formula & space group & case & functional & remark & result & lab value \\
\hline
MnRuPtCo & P4mm & on the lattice of MnFePtCo & PBE & - & mean NN distance 2.512 angstrom; average distance from the Ru site to its 13 nearest neighbors 2.734 angstrom & - \\
Na2CdVF7 & Imma & - & PBE+U & - & mean atomic volume 15.0 A^3/atom & - \\
bcc Fe & Im$\bar{3}$m, No. 229 & - & EAM (force field) & - & mean atomic volume 11.8 A^3/atom & volume 11.77 Å³/atom (300 K, diffraction) \\
HfNbC$_{2}$ & R$\bar{3}$m, No. 166 & - & rev-vdW-DF2 & - & calculated band gap E$_{g}$ 0.00 eV & - \\
In$_{2}$GaP$_{3}$ & Imm2, No. 44 & - & HSE06 & - & calculated band gap E$_{g}$ 1.79 eV & - \\
ε-Cu$_{3}$Sn & Pmmn, No. 59 & (001) biaxial strain, ε = +1.2% & SevenNet-l3i5 (machine-learned potential) & - & strain-induced change in total energy 1.167 meV atom⁻¹; direction-averaged in-plane stress σ$_{ip}$ (positive for tension) 1.049 GPa & - \\
Mg$_{3}$Y$_{2}$P$_{4}$ & P$\bar{4}$3m, No. 215 & - & r2SCAN & - & conduction-band effective mass 0.44 m₀ & - \\
ordered Si$_{0.5}$Sn$_{0.5}$ & Pmma, No. 51 & (001) biaxial strain, ε = -1.5% & PBE & - & softest optical mode frequency at q = 0 (negative if unstable) 53.57 cm-1 & - \\
Pb$_{3}$C$_{2}$Ge & Cmc2$_{1}$, No. 36 & at 8 gigapascals & PBE & - & calculated band gap E$_{g}$ 0.00 eV & - \\
ordered Sn$_{0.5}$Ge$_{0.5}$Se & Pmn2$_{1}$, No. 31 & - & GLLB-SC & doubtful & conduction-band effective mass 0.24 m₀ & - \\
simple cubic As & - & - & r2SCAN & - & mean atomic volume 19.8 A^3/atom & As (R-3m): volume 21.30 Å³/atom (4 K, diffraction) \\
AgCuGa & I4mm & - & PW91 & - & near-Fermi-level density of states (DOS, window half-width ≈ 0.2 eV) 0.240 states/eV per atom; Fermi velocity averaged over the Fermi surface 11.30 10⁵ m/s & - \\